BaTi₂O₅ (BT2) (space group #5)
functional: HSE06
calculated minimum direct energy gap: 4.21 eV
calculated Eg (with SOC): 3.68 eV
lab value: band gap = 3.4 eV (single crystal, optical absorption edge)

NiPtO₃ (space group #148)
functional: r²SCAN+U
conduction-band effective mass: 3.00 mₑ